Simulation summary

- SnSi$_{11}$ [#21], +1.5% biaxial strain in the (001) plane, other dimensions held: GFN1-xTB (tight binding) density of states within about 0.4 eV of the Fermi level 0.516 states/eV per atom, energy relative to the unstrained cell 6.533 meV/atom, mean in-plane stress, positive in tension 3.845 GPa
- Nb$_{3}$TiC$_{2}$N$_{2}$ [#156]: DFT (PBE) density of states within about 0.4 eV of the Fermi level 0.530 states/eV per atom
- Pt$_{2}$SnTaTe$_{8}$ [#10]: vdW-DF-cx density of states within about 0.4 eV of the Fermi level 0.564 states/eV per atom
- Ni$_{8}$CoFe$_{3}$ [#10], +3% biaxial strain in the (010) plane, other dimensions held: DFT-LDA density of states within about 0.4 eV of the Fermi level 0.901 states/eV per atom, spin polarisation near the Fermi level -52.01 %, largest spin moment on one atom 2.779 μB, energy relative to the unstrained cell 28.72 meV/atom, mean in-plane stress, positive in tension 13.85 GPa
- Mn$_{2}$CdO$_{3}$ [#12], spins ferromagnetic: DFT-LDA density of states within about 0.4 eV of the Fermi level 0.184 states/eV per atom, spin polarisation near the Fermi level 46.75 %, largest spin moment on one atom 4.745 μB
- Ru$_{2}$Sr$_{3}$S$_{7}$ [#12], at 1 GPa: r2SCAN meta-GGA density of states within about 0.4 eV of the Fermi level 0.510 states/eV per atom
- ordered Hf$_{0.5}$Zr$_{0.5}$Si [#26]: DFT (PBE) density of states within about 0.4 eV of the Fermi level 0.289 states/eV per atom
- ZrTi3Re8 [P3m1], +2.25% shear strain between [11-20] and [1-100]: r2SCAN meta-GGA density of states within about 0.4 eV of the Fermi level 0.980 states/eV per atom, energy relative to the unstrained cell 1.696 meV/atom, shear stress 1.398 GPa
- CuAl2-type Sn$_{2}$Fe, spins ferromagnetic: DFT (PBEsol) density of states within about 0.4 eV of the Fermi level 0.630 states/eV per atom, spin polarisation near the Fermi level -33.60 %, largest spin moment on one atom 1.576 μB; vs measured: Sn2Fe (I4/mcm): ordered moment 1.7 μB (for Fe, at 5 K)
- AuCoTi$_{2}$P$_{2}$ [#31]: PW91 density of states within about 0.4 eV of the Fermi level 0.726 states/eV per atom
- ordered Hf$_{0.5}$Zr$_{0.5}$N [#123]: DFT (PBEsol) density of states within about 0.4 eV of the Fermi level 0.310 states/eV per atom
- Co$_{3}$Y [#166], -0.8% biaxial strain in the (0001) plane: DFT (PBEsol) density of states within about 0.4 eV of the Fermi level 1.346 states/eV per atom, spin polarisation near the Fermi level -52.63 %, largest spin moment on one atom 1.362 μB, energy relative to the unstrained cell 1.208 meV/atom, mean in-plane stress, positive in tension -1.792 GPa; vs measured: unstrained Co3Y (R-3m): ordered moment 0.65 μB (for Co, 50 K, neutron powder diffraction)